DFT results

According to r2SCAN meta-GGA, intermetallic Ti₂Al (space group P6̄m2, hexagonal) has an E_f of -0.30 eV per atom.
According to r2SCAN meta-GGA, the chromium thorium telluride CrThTe₃ (space group Pnma, orthorhombic) has an E_f of -1.02 eV per atom.
At the r²SCAN+rVV10 level, GeO₂ (space group Pnnm, orthorhombic) shows an E_f of -1.79 eV per atom. As measured, GeO2 (phase not stated) has a formation enthalpy of -580 kJ/mol (298 K).
According to HSE06 hybrid DFT, Cs₃TlTeS (space group P2₁/m, monoclinic) has a computed direct band gap of 2.64 eV.
According to r2SCAN meta-GGA, the strontium hafnium rhenium oxide Sr₂HfReO₆ (space group P2₁/c, monoclinic) has a maximum local magnetic moment of 0.95 μ_B and a volume magnetization μ_0M of 0.18 T.
According to r2SCAN meta-GGA, B₅C₂ (space group C2, monoclinic) has a volume per atom of 6.8 Å^3/atom.
At the r²SCAN+U level, Cr3MoO8 (space group P21/c) shows a theoretical density of 5.19 g/cm^3, an energy above the lowest-energy combination of other phases of 9 meV per atom and a DOS(E_F) of 0.05 per eV per atom.
At the HSE06+D3 level, the barium sulfide BaS₂ (space group P6₃/mmc, hexagonal) shows a computed E_g of 3.12 eV. Experiment gives BaS2 (C2/c) a band gap of 2.72 eV (nanostructure, diffuse reflectance).
According to r2SCAN meta-GGA, Ge₂OsS₂ (space group P2₁/c, monoclinic) has a net magnetic moment μ of 0.00 μB per atom.
At the r2SCAN meta-GGA level, intermetallic Pd₆TlAl (space group P4/mmm, tetragonal) shows a volume per atom of 15.6 Å^3/atom.
According to r²SCAN+U, CoAsO₄ (space group P2₁/c, monoclinic) (no spin) has a theoretical density of 6.12 g/cm^3.
According to r2SCAN meta-GGA, BAsO₃ (space group R3, rhombohedral) has an energy above the lowest-energy combination of other phases of 32 meV per atom.